Calculated properties

Formula; Space group; System; Theory; Remark; Result; measured
N₂SrZn₂; P-3m1, trigonal; -; DFT (PBE); -; volume 13.9 Å3/atom; -
Sn5Ge5Si6; Cm; +2.25% biaxial strain in the (001) plane; DFT (PBE); -; calculated energy band gap 0.00 eV; -
S₂W; P6₃/mmc, hexagonal; uniaxial [1-100] strain of +1.5%; DFT-LDA; without LO-TO splitting; ω_max(Γ) 441 cm-1; S2W (P63/mmc): highest zone-centre phonon 438 cm⁻¹ (at 300 K, by infrared reflectance, on a pressed pellet)
ZrPtSe2Te2; -; sheet; HSE06 hybrid DFT; -; calculated energy band gap 0.79 eV; -
Cu₂InO₄Sc; C2/m, monoclinic; -; GLLB-SC; -; effective mass of electrons 0.51 m₀; -
PtS₆TiZr; -; two-dimensional structure; PBE+SOC; -; effective mass of electrons 1.01 m₀; -
KFeTe2; C2/c; -; PET-OMat-S (machine-learned potential); without LO-TO splitting; ω_max(Γ) 247 cm-1; -
Cd₂O₆SnZn₃; P3m1, trigonal; -; PET-OMat-S (machine-learned potential); without LO-TO splitting; ω_max(Γ) 522 cm-1; -
Nb4AlC3; P63/mmc; -; DFT (PBE); -; "lattice parameter a 3.146 Å; cell length c 24.29 Å; density 6.935 g/cc; mean nearest-neighbour distance 2.285 Å; shortest C–X distance (X in the first shell) 2.165 Å; distance from carbon to the furthest atom in its first coordination sphere 2.256 Å"; a = 3.12, c = 24.12 Å (MAX phase), density 6.98 g/cm³
NbP₃Ta₂; P-62m, hexagonal; -; PET-OMat-S (machine-learned potential); -; "VRH shear modulus G 37.69 GPa; isotropic Young's modulus in the Voigt–Reuss–Hill (VRH) scheme 104.7 GPa; C11 181.9 GPa; C12 150.2 GPa; C13 122.5 GPa; C33 264.8 GPa"; -
IMgPZn; -; two-dimensional structure, +2% in-plane uniaxial strain perpendicular to the shortest lattice vector; DFT-LDA; without LO-TO splitting; ω_max(Γ) 436 cm-1; -
Cr2CoB2; Pnma; -; DFT (PBE); -; "lattice parameter a 5.281 Å; b lattice parameter 3.117 Å; cell length c 11.14 Å"; -